Q: What does DFT (PBEsol) give for FeCo [#67]?
A: The net magnetic moment is 2.15 μB per atom.
Measurements on FeCo (ordered CsCl type, Pm-3m) find a saturation moment per atom of 2.5 μB (298 K, atomically ordered, approximate value).

Q: What does revPBE give for FeNi [#221] (at 5 GPa)?
A: The net magnetic moment is 1.74 μB per atom.
As measured, Fe0.5Ni0.5 (alloy, Fm-3m) at ambient pressure has a saturation moment per atom of 1.65 μB (magnetisation).

Task: estimate the r2SCAN meta-GGA result for AgCu$_{2}$F$_{4}$ [#65].
Answer: net magnetic moment 0.14 μB per atom

Q: What does PBEsol+D3 give for a sheet of Sn$_{3}$CuO$_{4}$ (+3% uniaxial strain in its plane, at right angles to a shortest lattice vector)?
A: The net magnetic moment is 0.00 μB per atom.

Task: estimate the DFT (PBE) result for hexagonal NiAgO$_{2}$ [#194] (on the lattice of AuNiO2).
Answer: net magnetic moment 0.23 μB per atom

Q: What does r2SCAN meta-GGA give for a sheet of Cr$_{2}$I$_{2}$ClBr$_{3}$ (+1% biaxial strain in its plane)?
A: The net magnetic moment is 0.75 μB per atom.

Q: What does DFT (PBEsol) give for GaFe$_{2}$InO$_{6}$ [#164] (spins alternating (0001) planes)?
A: The net magnetic moment is 0.00 μB per atom.

Task: estimate the DFT (PBEsol) result for Co$_{3}$RuGeSi$_{3}$ [#146] (+0.75% biaxial strain in the (0001) plane).
Answer: net magnetic moment 0.11 μB per atom

Task: estimate the DFT (PBEsol) result for Mn$_{2}$ScNaO$_{6}$ [#121] (remark: not the ground state).
Answer: net magnetic moment 0.60 μB per atom

Q: What does r2SCAN meta-GGA give for face-centered cubic Co?
A: The net magnetic moment is 1.86 μB per atom.
Experimentally, it has a saturation moment per atom of 1.751 μB (fcc, extrapolated from measurements above the hcp-fcc transformation).

Q: What does DFT (PBE) give for MoK$_{2}$Cl$_{3}$Br$_{3}$ [#160]?
A: The net magnetic moment is 0.22 μB per atom.

Task: estimate the DFT-LDA result for Co$_{2}$FeMn [#10].
Answer: net magnetic moment 2.15 μB per atom